Computed values

DFT (PBEsol) gives MgHfCuZn (F-43m) a single-crystal elastic constant C44 of 77.76 GPa, a directionally averaged bare plasma frequency of 5.394 eV, a ρ × λ (directional average) of 11.44 10⁻¹⁶ Ω m², a νH of 0.279, a speed of sound (longitudinal, polycrystalline) of 4.569 km s⁻¹ and a shear sound speed (polycrystalline) of 2.531 km s⁻¹.
MACE-MPA-0 (machine-learned potential) predicts that SrPtTeO6 (P312) has a single-crystal elastic constant C44 of 31.96 GPa, a νH of 0.309, a speed of sound (longitudinal, polycrystalline) of 4.851 km s⁻¹, a shear sound speed (polycrystalline) of 2.549 km s⁻¹ and a Debye temperature ΘD from the average sound velocity of 345.5 K.
PET-OMat-S (machine-learned potential) gives Ga8N5P3 (P3m1, no. 156) a single-crystal elastic constant C44 of 58.05 GPa, a νH of 0.257, an estimated Vickers hardness (empirical correlation) of 9.596 GPa, a speed of sound (longitudinal, polycrystalline) of 6.206 km s⁻¹, a shear sound speed (polycrystalline) of 3.550 km s⁻¹ and a Debye temperature ΘD from the average sound velocity of 477.9 K.
PET-OMat-S (machine-learned potential) gives the Ru-Co-Al compound Ru4CoAl5 (P4/mmm, no. 123) a single-crystal elastic constant C44 of 121.2 GPa, a νH of 0.280, a speed of sound (longitudinal, polycrystalline) of 6.517 km s⁻¹, a shear sound speed (polycrystalline) of 3.605 km s⁻¹ and a Debye temperature ΘD from the average sound velocity of 505.7 K.
PET-MAD-S 1.6 (machine-learned potential) predicts that RbMgH2F (P4/mmm, no. 123) has a single-crystal elastic constant C44 of 47.22 GPa, a νH of 0.163, a speed of sound (longitudinal, polycrystalline) of 5.499 km s⁻¹, a shear sound speed (polycrystalline) of 3.490 km s⁻¹ and a Debye temperature ΘD from the average sound velocity of 479.1 K.
Experimentally, Ti (P63/mmc) has a C44 of 46.7 GPa (single crystal, 300 K), a Poisson's ratio of 0.321 (293 K), a longitudinal speed of sound of 6.1 km/s (isotropic), a transverse speed of sound of 3125 m/s (298 K) and a Debye temperature of 415 K (α, A3). PET-OMAD-S (machine-learned potential) gives alpha-titanium a single-crystal elastic constant C44 of 41.94 GPa, a νH of 0.309, a speed of sound (longitudinal, polycrystalline) of 6.020 km s⁻¹, a shear sound speed (polycrystalline) of 3.167 km s⁻¹ and a Debye temperature ΘD from the average sound velocity of 412.5 K.
EAM (force field) gives the Pt-Cu-Al compound PtCuAl2 (I-4m2, no. 119) a single-crystal elastic constant C44 of 64.79 GPa, a νH of 0.352, a speed of sound (longitudinal, polycrystalline) of 4.796 km s⁻¹, a shear sound speed (polycrystalline) of 2.295 km s⁻¹ and a Debye temperature ΘD from the average sound velocity of 316.3 K.
PET-OMat-S (machine-learned potential) gives W2Ti4C5Si (P3m1, no. 156) (remark: doubtful: the cell is unstable against strain in DFT) a single-crystal elastic constant C44 of 17.54 GPa and a νH of 0.365.
DFT (PBEsol) predicts that CuGa3Sb2Se2 (P-4m2, no. 115) has a single-crystal elastic constant C44 of 36.05 GPa, a νH of 0.296, a speed of sound (longitudinal, polycrystalline) of 4.133 km s⁻¹, a shear sound speed (polycrystalline) of 2.224 km s⁻¹ and a Debye temperature ΘD from the average sound velocity of 253.0 K.
MACE-MPA-0 (machine-learned potential) predicts that the zirconium germanide Zr2Ge (I4/mcm, no. 140) has a single-crystal elastic constant C44 of 87.14 GPa, a νH of 0.233, a speed of sound (longitudinal, polycrystalline) of 5.519 km s⁻¹, a shear sound speed (polycrystalline) of 3.255 km s⁻¹ and a Debye temperature ΘD from the average sound velocity of 394.6 K.
PET-OMat-S (machine-learned potential) predicts that Rb2CrBr4 (I4/mmm) has a single-crystal elastic constant C44 of 4.52 GPa, a νH of 0.309, a speed of sound (longitudinal, polycrystalline) of 2.631 km s⁻¹, a shear sound speed (polycrystalline) of 1.382 km s⁻¹ and a Debye temperature ΘD from the average sound velocity of 140.7 K.
PET-OMAD-S+D3(BJ) (machine-learned potential) gives the magnesium mercury zinc telluride MgHg2Zn3Te6 (P3m1, no. 156) a single-crystal elastic constant C44 of 11.01 GPa, a νH of 0.367, a speed of sound (longitudinal, polycrystalline) of 3.201 km s⁻¹, a shear sound speed (polycrystalline) of 1.469 km s⁻¹ and a Debye temperature ΘD from the average sound velocity of 158.9 K.
Experimentally, Be (P63/mmc) has a C44 of 162.5 GPa (hcp, single crystal, 298 K), a Poisson's ratio of 0.032 (polycrystal, 295 K), a longitudinal speed of sound of 12890 m/s (293 K), a transverse speed of sound of 8.89 km/s and a Debye temperature of 1000 K (hexagonal, mean characteristic temperature). PET-OMAD-S (machine-learned potential) predicts that beryllium (P63/mmc, no. 194) has a single-crystal elastic constant C44 of 147.9 GPa, a νH of 0.092, a speed of sound (longitudinal, polycrystalline) of 12.47 km s⁻¹, a shear sound speed (polycrystalline) of 8.359 km s⁻¹ and a Debye temperature ΘD from the average sound velocity of 1370 K.
PET-OMat-S (machine-learned potential) gives the zirconium platinum oxide ZrPt2O6 (P-31m, no. 162) a single-crystal elastic constant C44 of 119.8 GPa, a νH of 0.312, a speed of sound (longitudinal, polycrystalline) of 5.858 km s⁻¹, a shear sound speed (polycrystalline) of 3.062 km s⁻¹ and a Debye temperature ΘD from the average sound velocity of 447.8 K.
DFT (PBEsol) predicts that antiperovskite Mg3NBi has a single-crystal elastic constant C44 of 68.74 GPa, a νH of 0.202, a speed of sound (longitudinal, polycrystalline) of 5.183 km s⁻¹, a shear sound speed (polycrystalline) of 3.167 km s⁻¹ and a Debye temperature ΘD from the average sound velocity of 405.6 K.
PET-MAD-S 1.6+D3(BJ) (machine-learned potential) predicts that Rh3P3I5Br (P31m, no. 157) has a single-crystal elastic constant C44 of 8.02 GPa and a νH of 0.306.
SevenNet-0 (machine-learned potential) predicts that the magnesium mercury oxide MgHgO2 (R-3m, no. 166) has a single-crystal elastic constant C44 of 2.19 GPa and a νH of 0.383.
MACE-MPA-0 (machine-learned potential) gives the La-Ag-Zn compound LaAg2Zn (R-3m, no. 166) a single-crystal elastic constant C44 of 26.31 GPa, a νH of 0.343, a speed of sound (longitudinal, polycrystalline) of 3.562 km s⁻¹, a shear sound speed (polycrystalline) of 1.740 km s⁻¹ and a Debye temperature ΘD from the average sound velocity of 204.5 K.
PET-OMAD-S (machine-learned potential) gives the Mg-Sc-Pb compound Mg2ScPb (P4/mmm, no. 123) a single-crystal elastic constant C44 of 38.38 GPa, a νH of 0.213, a speed of sound (longitudinal, polycrystalline) of 3.926 km s⁻¹, a shear sound speed (polycrystalline) of 2.370 km s⁻¹ and a Debye temperature ΘD from the average sound velocity of 277.9 K.
MACE-MPA-0 (machine-learned potential) predicts that the strontium iridium rhodium oxide SrIrRhO6 (P312, no. 149) has a single-crystal elastic constant C44 of 24.69 GPa, a νH of 0.332, a speed of sound (longitudinal, polycrystalline) of 4.454 km s⁻¹, a shear sound speed (polycrystalline) of 2.235 km s⁻¹ and a Debye temperature ΘD from the average sound velocity of 305.8 K.
SevenNet-l3i5 (machine-learned potential) predicts that LaNiSiN (P4/nmm, no. 129) has a single-crystal elastic constant C44 of 39.47 GPa, a νH of 0.362, a speed of sound (longitudinal, polycrystalline) of 5.484 km s⁻¹, a shear sound speed (polycrystalline) of 2.548 km s⁻¹ and a Debye temperature ΘD from the average sound velocity of 342.3 K.
PET-OMat-S (machine-learned potential) gives InB4P4Sb (I-4, no. 82) a single-crystal elastic constant C44 of 102.1 GPa, a νH of 0.205, an estimated Vickers hardness (empirical correlation) of 12.85 GPa, a speed of sound (longitudinal, polycrystalline) of 7.213 km s⁻¹, a shear sound speed (polycrystalline) of 4.391 km s⁻¹ and a Debye temperature ΘD from the average sound velocity of 583.1 K.
PET-OMat-S (machine-learned potential) predicts that the lithium calcium nitride LiCaN (P42/mmc, no. 131) has a single-crystal elastic constant C44 of 29.53 GPa, a νH of 0.260, a speed of sound (longitudinal, polycrystalline) of 7.226 km s⁻¹, a shear sound speed (polycrystalline) of 4.118 km s⁻¹ and a Debye temperature ΘD from the average sound velocity of 546.1 K.
PET-MAD-S 1.6 (machine-learned potential) predicts that the cadmium zinc selenide Cd7ZnSe8 (P3m1, no. 156) has a single-crystal elastic constant C44 of 14.54 GPa, a νH of 0.346, a speed of sound (longitudinal, polycrystalline) of 3.618 km s⁻¹, a shear sound speed (polycrystalline) of 1.757 km s⁻¹ and a Debye temperature ΘD from the average sound velocity of 193.5 K.